DFT results

CaNiRuGe2 in I-4m2, (100) slab, 4.0 Å thick film by r2SCAN → calculated band gap 0.00 eV
BaMnWO6 in P312, neutral Ba interstitial, 27-atom cell by HSE06 → calculated widest gap near the Fermi level 2.863 eV, calculated gap between filled and empty levels 2.863 eV, net spin moment of the cell 11 μB, largest spin moment on one atom 4.328 μB
La2NiAu3Ge4 in P-4m2, V_Ge^× center (site 1 of 3), 30-atom cell, chemical potentials of the pure elements by PBEsol → formation energy 0.73 eV
Rh8Al5Ga3 in P1 by PET-OMAD-S+D3(BJ) (machine-learned potential) → shear modulus (Hill average) 67.96 GPa, Young's modulus (Hill average) 183.0 GPa, highest zone-centre vibration of the computed cell 376.5 cm⁻¹, energy of mixing from RhAl and RhGa in the P213 structure 0.055 meV/atom, Poisson's ratio (Hill average) 0.346, longitudinal speed of sound in a polycrystal 5.615 km/s
Hf4Fe4Ir2Rh2Al3In in Fmm2 by PBEsol → density of states within about 0.4 eV of the Fermi level 0.307 states/eV per atom, energy of mixing from Hf2Fe2IrRhAl2 and Hf2Fe2IrRhIn2 in the P-4m2 structure 4.221 meV/atom
Cd2Hg8Se3STe6 in Pm by r2SCAN → mean distance from Se to its 4 nearest neighbours 2.721 Å, mean distance from S to its 4 nearest neighbours 2.645 Å
MgSc2GeO6 in R3, Mg_Sc^× center (site 1 of 2), 40-atom supercell by mTASK → calculated widest gap near the Fermi level 6.241 eV, calculated gap between filled and empty levels 0.000 eV
Bi4TeSe3S2 in Cm by HSE06+D3 → calculated band gap 0.81 eV
YCo2In in Pmma, (001) slab, 7.1 Å thick film by HISS → magnetic moment 0.89 μB/atom
Pd2F5 in P-1, V_F^× center (site 5 of 5), 28-atom supercell by HSE06 (remark: doubtful: the result may owe much to the strain of another method's geometry) → density of states within about 0.4 eV of the Fermi level 0.220 states/eV per atom
wurtz-stannite copper cadmium tin sulfide, Hg_Cd center, on 1 of 4 sublattice sites by GW (G₀W₀@r²SCAN) → calculated widest gap near the Fermi level 0.222 eV, calculated gap between filled and empty levels 0.222 eV [observed: undoped Cu2CdSnS4 (I-42m): band gap 1.45 eV]
TiCoPdGa in I-4m2, Ge_Ga center, on 1 of 8 sublattice sites by PET-OMat-S (machine-learned potential) → substitution energy 0.15 eV
SrLa2Ag in P4mm, V_Sr^× center, 32-atom cell, chemical potentials of the pure elements by r2SCAN → formation energy 1.17 eV
HgSb2SeSCl2 in Cm by HSE06 (remark: doubtful: it relaxed to a cell whose proportions differ from the given one's by over 8%) → electron effective mass 0.27 m_e
Co3Zn in P4/mmm by SOGGA (remark: without LO-TO splitting) → highest zone-center phonon 285 cm-1
LiLa2O3H in Immm, (010) slab, 9.3 Å thick film by N12-SX (remark: doubtful: it includes the strain energy of another functional's geometry) → surface energy 1.05 J/m2
Mg4STe3 in Pmm2 by LDA → calculated widest gap near the Fermi level 1.615 eV, calculated gap between filled and empty levels 1.615 eV
MgY4In3 in I4/mmm, (100) slab, 5.2 Å thick film by HSE06 → density of states within about 0.2 eV of the Fermi level 0.965 states/eV per atom
Y3Ir in Pnma, (100) surface, 3.6 Å film by r2SCAN → work function 2.90 eV
RuCuO4 in Pnc2, Sn_Ru center, on 1 of 4 sublattice sites by r2SCAN → lattice constant a 4.934 Å, lattice constant b 4.437 Å, lattice constant c 5.615 Å, mean distance from the doped site to its 6 nearest neighbours 2.058 Å, change in volume per atom 1.782 %
Ca2HgO3 in Immm by TASK → calculated band gap 1.41 eV
Hf2Zr3N4 in P-3m1, (10-11) surface, 5.4 Å film by PBEsol → density of states within about 0.2 eV of the Fermi level 0.578 states/eV per atom
TiTaPt2Al4 in Pmm2, neutral C interstitial, 32-atom cell, from the pure elements by PET-OMat-S (machine-learned potential) → formation energy 0.60 eV
KAu2PSe4 in I222, Si_P center, on 1 of 4 sublattice sites by r2SCAN → lattice constant a 6.589 Å, lattice constant b 7.800 Å, lattice constant c 8.609 Å, mean distance from the doped site to its 4 nearest neighbours 2.295 Å, change in volume per atom -3.025 %